TlPbZrTaO6 (Aem2)
functional: HSE06
magnetic moment: 0.00 μB per atom

gamma-manganese(II) selenide, pH: 7
functional: a Pourbaix diagram (r2SCAN, with tabulated energies of ions and oxides)
driving force to decompose in water at pH 7 and 1.23 V: 3.15 eV per atom
share of its atoms other than O and H that dissolve or leave as gas at pH 7 and 1.23 V: 50 %
volume of the solids with oxygen that it turns into at pH 7 and 1.23 V, over its own: 0.5

TlBaMg₃V₃O₁₂ (C2/c, No. 15)
functional: r²SCAN
shear modulus: 46 GPa
Young's modulus: 119 GPa

RbCu₂TaTe₄ (Ama2, No. 40), temperature: 300, bands: hse06, carriers: electrons, doping: 19
functional: phonons at Γ and the response to a field (r2SCAN+rVV10)
static permittivity, as AMSET was given it: 9.6
polar phonon's effective energy: 8 meV

MnGa₂GeN₄ (I4̄2m, No. 121)
functional: r2SCAN+rVV10
shear modulus: 92 GPa
Young's modulus: 236 GPa

SiB₂S₃ (Im3̄, No. 204)
functional: HSE06
magnetic moment: 0.00 μB per atom

Mg₂Ni₂₀GeB₆ (Fm3̄m, No. 225)
functional: r²SCAN
formation energy: -0.28 eV per atom

ordered Hf₀.₅Ti₀.₅O₂ (P2/c, No. 13)
functional: r²SCAN
shear modulus: 86 GPa
Young's modulus: 225 GPa

Nb₅TcNi₂B₆(101) surface (Cm, No. 8), NSP calculation
functional: PBEsol
surface energy: 3.51 J/m²

molybdenum(VI) oxide (R3, No. 146), gap: G0W0
functional: G0W0@r2SCAN
theoretical least direct gap by G0W0, before the exciton: 4.28 eV

ordered ZnSb₀.₅As₀.₅ (Pca2₁, No. 29)
functional: HSE06
theoretical least direct gap: 0.88 eV

Cd4Sb3As (Pc)
functional: r2SCAN+rVV10
density: 6.73 g/cm³
energy above competing phases: 5 meV/atom
cohesive energy: 2.19 eV/atom

Bi₂Nb₈O₇(001) surface (I4/mmm, No. 139)
functional: r²SCAN
surface energy: 0.10 J/m²

Ni2RhIr2 (C2/m)
functional: r2SCAN+rVV10
mean ε2 of the transitions between bands from 800 to 2500 nm: 113.9
mean absorption of a small sphere in water from 700 to 1350 nm: 1.7 μm² per μm³
mean absorption of a small sphere in water from 400 to 700 nm: 7.5 μm² per μm³

Pb₂MoO₄ (P2₁/c, No. 14)
functional: r2SCAN+U
largest atomic moment: 1.17 μB
magnetisation: 0.21 T
lead of parallel spins over the best other order: 2 meV per magnetic atom

Mg₄HfN₄ (I4̄, No. 82)
functional: r2SCAN, averaged at 300 K, over all directions
mean hole mass: 5.93 mₑ